PBE run on AlGa3N2AsP (space group Cm) finished: calculated band gap = 0.0 eV
SevenNet-l3i5 (machine-learned potential) run on KScHf2O6 (space group Amm2) finished: volume = 14 Å³ per atom
PET-OMat-S (machine-learned potential) run on FeAg3 (space group Pm-3m), fixed AlAg3 cell (remark: without LO-TO splitting) finished: highest zone-center phonon frequency = 161 cm⁻¹
PBE+D3(BJ) run on SbNbAs2Br2 (space group P-6m2) finished: density = 5.555 g/cm³, mean distance to the nearest neighbour = 2.801 Å, lattice constant a = 3.796 Å, lattice constant c = 12.56 Å, mean distance from the Br site to its 3 nearest neighbours = 3.044 Å
PBE+D3(BJ) run on SnO (space group Cmce), initial structure: Cmce, variant 1 finished: lattice constant a = 4.590 Å, lattice constant b = 5.125 Å, lattice constant c = 11.83 Å, density = 6.431 g/cm³, mean distance to the nearest neighbour = 2.164 Å, shortest distance from Sn to another atom = 2.164 Å [measured: SnO (P4/nmm): density 6.45 g/cm³ (given as specific gravity)]
PET-OMat-S (machine-learned potential) run on Cu2SeTe (space group P-6m2) finished: shear modulus (Hill average) = 9.46 GPa, Young's modulus (Hill average) = 27.29 GPa, Poisson's ratio (Hill average) = 0.443, longitudinal speed of sound in a polycrystal = 3.548 km/s, transverse speed of sound in a polycrystal = 1.138 km/s, elastic Debye temperature = 144.7 K
r2SCAN run on Al2NP (space group P-4m2) finished: lowest optical phonon at the zone centre (negative if imaginary) = 225.7 cm⁻¹
PW91 run on K4PI (space group R-3m) (remark: doubtful: the gap is so narrow that the bands may be crossed or inverted) finished: calculated smallest direct gap = 0.226 eV
PET-OMat-S (machine-learned potential) run on ordered Ge0.5Si2.5N4 (space group Pm), +1% (010) biaxial strain, out-of-plane dimension fixed finished: energy relative to the unstrained cell = 3.709 meV/atom, mean in-plane stress, positive in tension = 5.271 GPa
PBE run on Os (space group P63/mmc), pressurized to 4 GPa finished: lattice constant a = 2.744 Å, lattice constant c = 4.334 Å, density = 22.35 g/cm³, mean distance to the nearest neighbour = 2.685 Å, shortest distance from Os to its first shell of neighbours = 2.685 Å, longest distance from Os to its first shell of neighbours = 2.744 Å [measured: Os (P63/mmc) at ambient pressure: a = 2.734, c = 4.32 Å (powder X-ray diffraction); Os (hexagonal, P63/mmc) at ambient pressure: density 22.61 g/cm³]
PBEsol run on Mo6PbS8 (space group R-3), +2.4% biaxial strain in the (0001) plane, other dimensions held finished: energy relative to the unstrained cell = 9.743 meV/atom, mean in-plane stress, positive in tension = 3.309 GPa
rigid-ion Morse (force field) run on orthorhombic tridymite (SiO2) (space group C2221) finished: volume = 15 Å³ per atom [measured: volume 15.08 Å³/atom (diffraction)]
LDA run on BN (space group Fmm2), -3.6% biaxial strain in the (010) plane, other dimensions held finished: energy relative to the unstrained cell = 87.67 meV/atom, mean in-plane stress, positive in tension = -48.23 GPa
LDA run on ordered AlP0.5As0.5 (space group R3m) finished: hole mass (harmonic mean over directions) = 0.289 m_e
PBEsol run on Fe4PtNi3 (space group C2/m), under biaxial strain of +1.5% in the (001) plane finished: net magnetic moment = 1.7 μB per atom
HSE06 run on Ba2TiRuO6 (space group I4/mmm), on the lattice of Sr2TiRuO6 finished: calculated band gap = 0.0 eV
r2SCAN+rVV10 run on Ba2PbTiO6 (space group Fm-3m) finished: mean electron effective mass = 0.37 electron masses
r2SCAN run on TeMoO6 (space group P4/mbm), pressurized to 15 GPa (remark: doubtful) finished: hole mass (harmonic mean over directions) = 1.776 m_e
PBE run on Ru5Pt3Ag2 (space group Cmmm), under uniaxial strain of +3% in the [100] direction finished: volume = 15 Å³ per atom
GFN1-xTB (tight binding) run on Sn2Si6C5Ge3 (space group P3m1), sheared by +1.5% between the [1-100] and [0001] axes finished: density of states within about 0.4 eV of the Fermi level = 0.135 states/eV per atom, energy relative to the unstrained cell = -0.148 meV/atom, shear stress = -0.103 GPa
AM05 run on o-HfO2 (space group Pca21) finished: calculated band gap = 4.4 eV [measured: HfO2 (phase not stated): band gap 5.5 eV (approximate)]
PBEsol run on MoReSe4, 2D form finished: formation energy = -0.4 eV per atom
PBE run on beta-Li2TiO3 (space group C2/c) finished: lattice constant a = 5.088 Å, lattice constant b = 8.836 Å, lattice constant c = 9.800 Å, density = 3.362 g/cm³, mean distance to the nearest neighbour = 2.009 Å, β of the conventional cell = 100.3 ° [measured: a = 5.049, b = 8.807, c = 9.715 Å (powder X-ray diffraction, on the paper's own axes), density 3.42 g/cm³]
PBEsol run on Zr2CrB2 (space group P4/mbm), under biaxial strain of +3% in the (001) plane (remark: not the ground state) finished: density of states within about 0.2 eV of the Fermi level = 0.689 states/eV per atom, spin polarisation near the Fermi level = -47.86 %, largest spin moment on one atom = 1.096 μB
r2SCAN run on TaMnMoP3 (space group R3) (remark: doubtful: it includes the strain energy of another functional's geometry) finished: formation energy = -0.6 eV per atom
HSE03 run on Ba2RuNbO6 (space group P4/mmm), +3% uniaxial strain along [110] finished: calculated band gap = 0.0 eV
PBEsol run on ordered Cd0.25Zn0.75Se0.25Te0.75 (space group P3m1) finished: shear modulus (Hill average) = 20.39 GPa, Young's modulus (Hill average) = 53.72 GPa, elastic constant C11 = 76.00 GPa, elastic constant C12 = 36.66 GPa, elastic constant C13 = 30.17 GPa
AM05 run on Zr2PtNiSn2 (space group R3m) finished: mean electron effective mass = 0.86 electron masses
PBE run on ordered Li2Sn0.5Si0.5P2 (space group Amm2) finished: volume = 19 Å³ per atom
r2SCAN run on Zn3SeTe2 (space group P3m1), +2% (0001) biaxial strain, out-of-plane dimension fixed finished: calculated band gap = 1.1 eV
PBEsol run on ordered Sn0.25Ge0.25Si0.5Se2 (space group Pmmm) finished: formation energy = -0.1 eV per atom
PBE run on In3GaSb4 (space group Cm), -1.5% biaxial strain in the (001) plane finished: volume = 34 Å³ per atom